DFT results

compound & symmetry & system & observed & theory & remark & result \\
\hline
tetragonal CsNaZn$_2$P$_2$ & P4mm, #99 & - & - & mTASK & - & calculated smallest direct gap 1.412 eV \\
monoclinic Te$_2$AsPCl$_2$ & Cm, #8 & - & - & DD-PBE0+SOC & doubtful: the k-points may have missed a band edge, or a crossing of bands & calculated smallest direct gap 1.056 eV \\
ilmenite-type MgGeO3 & R-3 & - & MgGeO3 (Pbca): optical gap = 5.68 eV (polycrystal, 295 K, diffuse reflectance) & r2SCAN & - & calculated smallest direct gap 4.931 eV \\
monoclinic Ag$_2$CdSiS$_2$Se$_2$ & C2, #5 & +1.6% biaxial strain in the (001) plane & - & PBEsol & - & calculated smallest direct gap 0.671 eV \\
Ti2N2S & Cmc21 & -2% uniaxial strain along [001] & - & GW (G0W0 from r2SCAN) & - & calculated smallest direct gap 2.738 eV \\
trigonal Mg$_3$Zn$_3$S$_2$Se$_4$ & P3m1, #156 & - & - & SCAN0 & - & calculated smallest direct gap 3.915 eV \\
monoclinic SbAs$_3$Se$_6$ & P2$_1$/m, #11 & -1.6% uniaxial strain along [100] & - & GLLB-SC & - & calculated smallest direct gap 1.127 eV \\
MgAl10O16 & R3m & -1.6% uniaxial strain along [1-100] & - & HSE06 & - & calculated smallest direct gap 6.737 eV; energy relative to the unstrained cell 2.614 meV/atom; uniaxial stress, positive in tension -5.373 GPa \\
monoclinic C$_4$H$_6$S$_4$ & P2$_1$/c, #14 & - & - & HSE06+D3(BJ) & - & calculated smallest direct gap 1.953 eV \\
Cd2Be3S3Se2 & Imm2 & - & - & GW (G0W0 from r2SCAN) & - & calculated smallest direct gap 3.002 eV \\
Sr₂CaPBi & No. 123 & - & - & HSE06 & - & calculated smallest direct gap 0.296 eV \\
monoclinic La$_2$Sc$_3$GaN$_6$ & Pm, #6 & on the lattice of Y2Sc3GaN6 & - & GW (G0W0 from r2SCAN) & - & calculated smallest direct gap 0.387 eV \\
orthorhombic Ag$_2$SnSSe$_2$ & Cmc2$_1$, #36 & +2.25% shear strain between [010] and [100] & - & B3PW91 & - & calculated smallest direct gap 1.286 eV \\
Mg2AsP7 & P1 & -3% uniaxial strain along [001], other dimensions held & - & PBEsol & doubtful: the gap is so narrow that the bands may be crossed or inverted & calculated smallest direct gap 0.303 eV \\
monoclinic SbS$_2$ & C2/m, #12 & - & - & M08-HX & - & calculated smallest direct gap 4.056 eV \\
WSI4 & P-1 & - & - & HSE06+D3(BJ) & - & calculated smallest direct gap 1.276 eV; hole mass (harmonic mean over directions) 1.025 m_e; median energy of the optical transitions 2.906 eV \\
cubic LiGaC$_4$N$_4$ & P$\bar{4}$3m, #215 & - & - & HSE06 & - & calculated smallest direct gap 8.079 eV; hole mass (harmonic mean over directions) 3.355 m_e; shear modulus (Hill average) 3.91 GPa; Young's modulus (Hill average) 11.17 GPa; elastic constant C11 28.72 GPa; elastic constant C12 24.43 GPa \\
Mg2Ge2S3Se & R-3m & - & - & GW (G0W0 from HSE06) & - & calculated smallest direct gap 1.328 eV \\
triclinic CaGe$_2$O$_5$ & P$\bar{1}$, #2 & - & - & r2SCAN0 & - & calculated smallest direct gap 5.746 eV; median energy of the optical transitions 13.37 eV \\
monoclinic Ge$_2$H$_6$Zn & P2$_1$/c, #14 & - & - & r2SCAN & - & calculated smallest direct gap 3.178 eV \\
CdHfO3 & R-3 & on the lattice of CaHfO3 & - & DD-RSH-CAM & - & calculated smallest direct gap 5.736 eV \\
rhombohedral Hg$_3$ZnSTe$_3$ & R3m, #160 & +5.4% shear strain between [11-20] and [0001] & - & MS0 & doubtful: the gap is so narrow that the bands may be crossed or inverted & calculated smallest direct gap 0.109 eV \\
triclinic C$_8$H$_9$NS & P$\bar{1}$, #2 & - & - & rVV10 & - & calculated smallest direct gap 2.221 eV \\
monoclinic Sc$_3$AlN$_4$ & P2/m, #10 & - & - & r2SCAN & - & calculated smallest direct gap 0.639 eV \\